With rev-vdW-DF2, we obtain for the (001) surface of beta-Ga2O3 in C2/m (11.2 Å film) (remark: doubtful: it includes the strain energy of another functional's geometry) a surface energy γ of 1.4 J m-2.
Calculations on the (1 1 0) face of B1 YN (slab thickness = 8.7 Å) with SevenNet-0 (machine-learned potential) yield a surface energy γ of 2.0 J m-2.
Calculations on the (1 1 1) face of vacancy-ordered double perovskite Rb$_2$SnCl$_6$ in Fm$\bar{3}$m (slab thickness = 17.5 Å) with PET-OMAD-S (machine-learned potential) yield a surface energy γ of 0.0 J m-2.
With GGA-PBE, we obtain for a neutral Ca vacancy in SrCaC2O6 in Pmc21 (40-atom cell) an average outward breathing displacement of the defect's nearest neighbours of 0.274 Å and a maximum host-atom displacement of 0.429 Å.
Calculations on the (11-20) surface of MgZnO2 in P3m1 (4.9 Å film) with SevenNet-l3i5+D3(BJ) (machine-learned potential) yield a surface energy γ of 1.4 J m-2.
With GGA-PBEsol, we obtain for FeSi-type RhSn an E$_f$ of -0.5 eV per atom.
Calculations on CuZnSe$_2$ in R3m with PET-OMAD-S (machine-learned potential) yield an E$_f$ of -0.3 eV per atom.
Calculations on the (0 1 0) face of ordered Mg$_{0.25}$Cd$_{0.25}$Zn$_{0.5}$S in Cm (slab thickness = 3.9 Å) with DFT-LDA yield an ionization energy of 6.6 eV.
With PBE+D3(BJ), we obtain for Cl incorporated on the S sublattice (site 5 of 6) in ordered MoS$_{1.5}$Se$_{0.25}$Te$_{0.25}$ in P3m1 (substitution level 1/18) an a-axis length of 3.207 Å, a unit cell dimension c of 24.62 Å, an average distance from the impurity site to the 3 nearest atoms of 2.512 Å and a volume change per atom of 0.039 %.
In the lab, ZnS (sphalerite, F-43m) shows a band gap of 3.6 eV. With HSE06@PBE, we obtain for ZnS in Cm a computed max. energy gap near E$_F$ of 3.182 eV and a computed HOMO-LUMO gap of 3.182 eV.
With revPBE, we obtain for 2H-WTe$_2$ a hole effective mass (harmonic mean over directions) of 0.486 m_0.
With GGA-PBEsol, we obtain for a neutral Si interstitial in WSiC2 in P63mc (32-atom cell) a density of states within about 0.4 eV of the Fermi energy of 0.354 states/eV per atom.
Experimentally, RuSi (P213) has a band gap of 0.31 eV (activated resistivity). With DFT-LDA, we obtain for RuSi in R$\bar{3}$m a computed band gap of 0.0 eV.
With GGA-PBEsol, we obtain for a neutral La-on-Y antisite defect (site 1 of 3) in La$_2$Y$_3$LuO$_9$ in Cm (30-atom host supercell, chemical potentials taken from the elemental phases) (remark: doubtful: it includes the strain energy of another functional's geometry) a formation enthalpy of 0.3 eV.
With r2SCAN meta-GGA, we obtain for ordered NbWS$_{1.5}$Se$_{2.5}$ in P3m1 (remark: doubtful) a density of states within about 0.4 eV of the Fermi energy of 0.349 states/eV per atom.
Calculations on ordered HfSnSe$_{1.5}$S$_{2.5}$ in Cm with MACE-MPA-0+D3(BJ) (machine-learned potential) yield an E$_f$ of -1.0 eV per atom.